| compound | space group | system | measured | functional | volume [Å^3/atom] |
|---|---|---|---|---|---|
| B11 TiAg | P4/nmm | - | TiAg (P4/mmm): volume 17.17 Å³/atom (diffraction) | r2SCAN | 17.1 |
| Zr2Cu2SiGeP2 | P-4m2 | 1 + 1 superlattice | - | PBEsol | 15.0 |
| zinc blende BP | - | - | volume 11.68 Å³/atom (diffraction) | HSE06 | 11.5 |
| Ca6SiGeO2 | P4/mmm | 2 + 2 superlattice | - | PBEsol | 20.3 |
| Sc2Ni8ZnAu | P-4m2 | 1 + 1 superlattice | - | SevenNet-0 (machine-learned potential) | 13.1 |
| LaCd3 | Fm-3m | - | - | PBEsol | 24.0 |
| CaRhGeN | P4/nmm | - | - | PBEsol | 16.3 |
| Al2AsP | P-3m1 | 2 + 2 superlattice | - | r2SCAN | 17.0 |